DFT results

kesterite Cu2ZnGeS4 in I-4 by MS2 -> formation energy -0.42 eV/atom
Mo3Sb7 in Im-3m by r2SCANh -> spin contribution to the Mo magnetic moment 0.00 μ_B
LiZnP in #216 by BEEF-vdW -> mean atomic volume 16.0 Å3/atom [experimental value: volume 16.08 Å³/atom (diffraction)]
RbCu2VS4 in Ama2 by vdW-DF2 -> formation energy -0.95 eV/atom
cotunnite-type BaH2 by revTPSS -> mean atomic volume 18.2 Å3/atom [experimental value: volume 18.54 Å³/atom (diffraction)]
SrGeO3 in #221 by SCAN -> a 3.803 angstrom
scheelite CaWO4 by GGA-PBEsol -> frequency of the highest optical mode at Γ with LO–TO splitting 906 cm-1
hexagonal Mn5Si3 in #193 by BEEF-vdW -> mean atomic volume 12.5 Å3/atom [experimental value: volume 12.44 Å³/atom (diffraction)]
monoclinic WO2 by r²SCAN -> cohesive energy per atom 6.64 eV/atom [experimental value: cohesive energy 6.6854 eV per atom (monoclinic, 0 K)]
Zr2Co in #140 by HSEsol -> formation energy -0.12 eV/atom [experimental value: formation enthalpy -79.3 kJ/mol (by direct synthesis calorimetry)]
TmZn in #221 by rev-vdW-DF2 -> second-order elastic constant C33 98.0 GPa, second-order elastic constant C44 48.1 GPa, second-order elastic constant C66 48.1 GPa [experimental value: C44 52.2 GPa (300 K)]
TiS3 in #11 by MS2 -> formation energy -1.08 eV/atom